Simulation summary

WC predicts that RuAl2 (P4/mmm, tetragonal) has a N(E) within ~0.2 eV of E_F of 0.370 states/eV per atom and an average Fermi velocity of 8.126 10⁵ m/s. PBEsol predicts that Ca2ZnN2 (I4/mmm, tetragonal) has a C44 of 28.60 GPa, a Voigt-Reuss-Hill Poisson ratio ν_VRH of 0.269, an isotropic aggregate V_P of 6.423 km s⁻¹, an aggregate shear-wave velocity V_S of 3.611 km s⁻¹ and an elastic-constant Debye temperature T_D of 477.6 K. r2SCAN gives HfWSi (P3m1, trigonal) a N(E) within ~0.2 eV of E_F of 0.431 states/eV per atom, an average Fermi velocity of 3.471 10⁵ m/s, a Hill-averaged shear modulus G_H of 33.72 GPa, an E_VRH of 94.57 GPa, a C11 of 206.1 GPa and a C12 of 119.0 GPa. MS2 predicts that ZnSe has an average volume per atom of 22.6 Å³/atom. In experiments on ZnSe (F-43m), the volume is 22.55 Å³/atom (diffraction). LAK predicts that MgO has an average volume per atom of 9.3 Å³/atom. In experiments on it, the volume is 9.34 Å³/atom (296 K, diffraction). PBEsol on HSE06 bands + spin-orbit coupling predicts that YGaN2 (P-4m2, tetragonal) has a 300 K electron mobility along the crystallographic c-axis of 530.1 cm2/V·s, an electron drift mobility at room temperature, perpendicular to the strain plane of 530.1 cm2/V·s, a directionally averaged hole mobility at room temperature of 38.79 cm2/V·s, a mobility of holes parallel to the basal plane at room temperature of 29.07 cm2/V·s and an average μ_h in the strain plane at room temperature of 29.07 cm2/V·s. PET-OMAD-S (machine-learned potential) gives Cd2STe (P3m1, trigonal) an incompressibility of 47 GPa. PBEsol gives rutile SnO2 (Pnnm starting model) (remark: without LO-TO splitting) a highest phonon wavenumber at q = 0 (without LO–TO splitting) of 733 1/cm. Measurements on it find a highest zone-centre phonon of 776 cm⁻¹ (rutile, single crystal, B2g, Raman). PBEsol gives GaAl3N4 (P-4m2, tetragonal) (+2% axial strain in the [001] direction) (remark: without LO-TO splitting) a highest phonon wavenumber at q = 0 (without LO–TO splitting) of 818 1/cm. PBEsol gives Sn3GeO8 (Immm, orthorhombic) an incompressibility of 196 GPa. PBEsol gives Sc2GaN3 (I4/mmm) (-3% uniaxial strain along [001]) an average electron effective mass of 0.25 m0. r2SCAN gives KMgBi (P4/nmm) an average volume per atom of 33.6 Å³/atom.